Calculated properties

Hf₂SnO₆ in P3̄m1 (at 10 gigapascals) was studied in PW91, where its directionally averaged hole effective mass (harmonic mean) equals 0.980 m₀. Fe3Co2Ni in Cmmm (+1.5% biaxial strain in the (010) plane) was studied in GGA-PBE, where its net magnetization equals 2.07 μB per atom. LaTiO2S in P4/mmm was studied in SevenNet-0 (machine-learned potential) (remark: without LO-TO splitting), where its highest phonon wavenumber at q = 0 (without LO–TO splitting) equals 406 1/cm. Within MACE-MPA-0 (machine-learned potential), InAlNAs in P3m1 is found to have a volume per atom of 19.2 Å³ per atom. PdPt₃Ge₄ in Pm was studied in PET-OMat-S (machine-learned potential), where its lowest zone-center optical phonon frequency (negative if imaginary) equals 44.11 1/cm. Within GGA-PBEsol, CoPtPdNi in Pm (+0.5% biaxial strain in the (001) plane) is found to have a cell parameter a of 5.348 Å, a b of 2.673 Å, a unit-cell parameter c of 7.651 Å, a density ρ of 13.58 g/cc, a mean distance to the closest neighbouring atom of 2.589 Å and a shortest Ni–neighbor distance in the first coordination shell of 2.581 Å. Within PET-MAD-S 1.6 (machine-learned potential), Ge₃SSeTe in P3m1 (remark: doubtful: it relaxed to a cell whose proportions differ from the given one's by over 8%; without LO-TO splitting) is found to have a highest phonon wavenumber at q = 0 (without LO–TO splitting) of 245 1/cm. An isolated sheet of gallium(II) sulfide (with the lattice vectors of GaSe) was studied in DFT-LDA (remark: without LO-TO splitting), where its highest phonon wavenumber at q = 0 (without LO–TO splitting) equals 336 1/cm. IrCo₂Al in Immm (-1.5% strain along [100], no Poisson relaxation) was studied in GGA-PBEsol (remark: doubtful: the average over energy may be far from the value at the Fermi level itself, and can even change the other way), where its electronic DOS in a window of about ±0.2 eV centered on the Fermi energy equals 1.030 states/eV per atom. ScInN₂ in P4/mmm was studied in r²SCAN+rVV10, where its volume per atom equals 12.0 Å³ per atom. Within DFT-LDA, iron monosilicide in Fm3̄m (remark: not the ground state; doubtful) is found to have a relative energy vs. the P213 polymorph of 807.6 meV/atom. Within GGA-PBEsol, NbMoCN in C2 (biaxially strained by -2% in the (001) plane) is found to have a volume per atom of 10.2 Å³ per atom. Within MACE-MPA-0 (machine-learned potential), CuAu-ordered Ga2PAs in P-4m2 (+1.6% biaxial strain in the (001) plane) is found to have an E_strain of 4.113 meV/atom and an avg. in-plane stress (+ = tension) of 1.804 GPa. Co₂NiPtGe₂Si₂ in P4mm was studied in GGA-PBEsol, where its net magnetization equals 0.01 μB per atom. Within GGA-PBEsol, SnGeSi₂O₈ in C2 (-0.8% strain applied along the [100] axis) is found to have a theoretical band-gap energy of 3.38 eV. Within r²SCAN, magnesium titanate in C2/m (remark: doubtful) is found to have a CBM effective mass of 5.48 m₀. α-tin monoxide in P4/nmm (biaxially strained by +0.5% in the (001) plane) was studied in PBE+D3(BJ), where its lattice strain perpendicular to the (001) planes equals -0.337 %. Li₂TaNbO₆ in Pmm2 was studied in WC (remark: doubtful), where its directionally averaged hole effective mass (harmonic mean) equals 1.671 m₀. FeCoB in Amm2 (+3% strain applied along the [100] axis) was studied in GGA-PBE, where its volume per atom equals 8.9 Å³ per atom. Within GGA-PBEsol, thortveitite (scandium disilicate) in C2/m (biaxially strained by +1% in the (001) plane) (remark: doubtful: the differences between the cells may be largely numerical noise or rounding) is found to have a directionally averaged hole effective mass (harmonic mean) of 3.008 m₀. TlSbS2 in R-3m was studied in r²SCAN, where its volume per atom equals 25.9 Å³ per atom. Measurements on TlSbS2 (P-1) find a volume of 26.66 Å³/atom (diffraction). B2 MgSc (+1% strain applied along the [110] axis) was studied in PET-MAD-S 1.6 (machine-learned potential), where its volume per atom equals 23.5 Å³ per atom. Within HSE06@PBE, Ga₂S₂Te in I4₁md is found to have a theoretical band-gap energy of 2.96 eV. Within PET-OMat-S+D3(BJ) (machine-learned potential), Ga₃AlIn₂N₆ in P31m (-3% strain applied along the [11̄00] axis) is found to have an E_strain of 8.591 meV/atom and a uniaxial stress (tension positive) of -7.367 GPa.